Within HSE06, LiIrSe2 (#194) is found to have a computed smallest direct gap of 1.56 eV. tetragonal In<sub>2</sub>ZnS<sub>4</sub> (I-4) was studied in HSE06, where its computed smallest direct gap equals 2.66 eV. Experimentally, In2ZnS4 (hexagonal, P63mc) has a band gap of 2.4 eV (powder, UV-vis diffuse reflectance). Cs2CaMgCl6 (Fm-3m) was studied in HSE06, where its computed smallest direct gap equals 6.84 eV. Within HSE06, hexagonal TlRbO<sub>2</sub> (P6<sub>3</sub>/mmc) is found to have a computed smallest direct gap of 2.20 eV. Within HSE06, hexagonal ZnO (P6<sub>3</sub>mc) is found to have a computed smallest direct gap of 2.46 eV. In the lab, ZnO (adamantine, P63mc) shows a band gap of 3.3 eV (300 K). Within HSE06, Al3BO6 (Pnma) is found to have a computed smallest direct gap of 7.73 eV. Within HSE06, rhombohedral Y<sub>2</sub>S<sub>3</sub> (R-3c) is found to have a computed smallest direct gap of 3.70 eV. Experimentally, Y2S3 (monoclinic, P21/m) has a band gap of 2.58 eV. Within PBE, orthorhombic Tl<sub>2</sub>NaO<sub>2</sub>F<sub>3</sub> (Pmmn) is found to have a computed smallest direct gap of 0.79 eV. trigonal AlGa<sub>3</sub>Se<sub>4</sub> (P3m1) was studied in HSE06, where its computed smallest direct gap equals 2.07 eV. Within r²SCAN, B1 YN is found to have a computed smallest direct gap of 0.98 eV. Experimentally, YN (Fm-3m) has a smallest direct gap of 1.45 eV (powder, optical absorption edge). Within HSE06, trigonal Ga<sub>7</sub>Sc<sub>5</sub>O<sub>18</sub> (P31m) is found to have a computed smallest direct gap of 4.82 eV. Within HSE06, chalcopyrite AlCuS<sub>2</sub> (I-42d) is found to have a computed smallest direct gap of 3.14 eV. When it is measured, the band gap is 3.49 eV (chalcopyrite, 300 K, direct, electroreflectance). epsilon-ZnO<sub>2</sub>H<sub>2</sub> was studied in HSE06, where its computed smallest direct gap equals 4.99 eV. r-BS (R-3m) was studied in HSE06, where its computed smallest direct gap equals 4.27 eV. Within HSE06, SrGaGeH (P3m1) is found to have a computed smallest direct gap of 1.38 eV. Al2V2Re2O15 (R-3) was studied in r²SCAN, where its computed smallest direct gap equals 3.32 eV. monoclinic HgCl<sub>2</sub> (C2/m) was studied in r²SCAN+D4, where its computed smallest direct gap equals 3.57 eV. When HgCl2 (Pnma) is measured, the band gap is 4.4 eV. Within r²SCAN+rVV10, trigonal ThGeI<sub>6</sub> (P-31c) is found to have a computed smallest direct gap of 3.10 eV. Rb2LiAsO4 (Cmc21) was studied in r²SCAN, where its computed smallest direct gap equals 4.62 eV. monoclinic NbInO<sub>4</sub> was studied in HSE06, where its computed smallest direct gap equals 4.96 eV. Within r²SCAN+rVV10, PbCu2SiS4 (#40) is found to have a computed smallest direct gap of 1.56 eV. Within HSE06, monoclinic PrPO<sub>4</sub> (remark: 4f levels left out) is found to have a computed smallest direct gap of 7.50 eV. Within vdW-DF3-opt2, SnGeO2 (P21) is found to have a computed smallest direct gap of 1.68 eV. Within r²SCAN+rVV10, HgTi(AsO4)2 (C2/m) is found to have a computed smallest direct gap of 2.74 eV. trigonal PbAs<sub>2</sub>O<sub>6</sub> (P-31m) was studied in HSE06, where its computed smallest direct gap equals 4.22 eV. zircon-type ScPO<sub>4</sub> (I4<sub>1</sub>/amd) was studied in HSE06, where its computed smallest direct gap equals 6.99 eV. Within r²SCAN, B20 RuGe (P213) is found to have a computed smallest direct gap of 0.29 eV. In the lab, it shows a band gap of 0.15 eV (B20 cubic, ceramic, electrical resistivity). Within HSE06, KGeSiH (P3m1) is found to have a computed smallest direct gap of 2.34 eV. K8(O2)(PO4)2 (C2/m) was studied in HSE06, where its computed smallest direct gap equals 4.31 eV. CeTh2O6 (P-3m1) was studied in HSE06, where its computed smallest direct gap equals 3.61 eV. tetragonal Y<sub>2</sub>O<sub>2</sub>Te (I4/mmm) was studied in HSE06, where its computed smallest direct gap equals 3.04 eV, its ρ equals 5.88 g/cm³ and its formation energy with respect to competing phases equals -102 meV per atom. Within HSE06, LaBiO3 (P4/nmm) is found to have a computed smallest direct gap of 1.41 eV.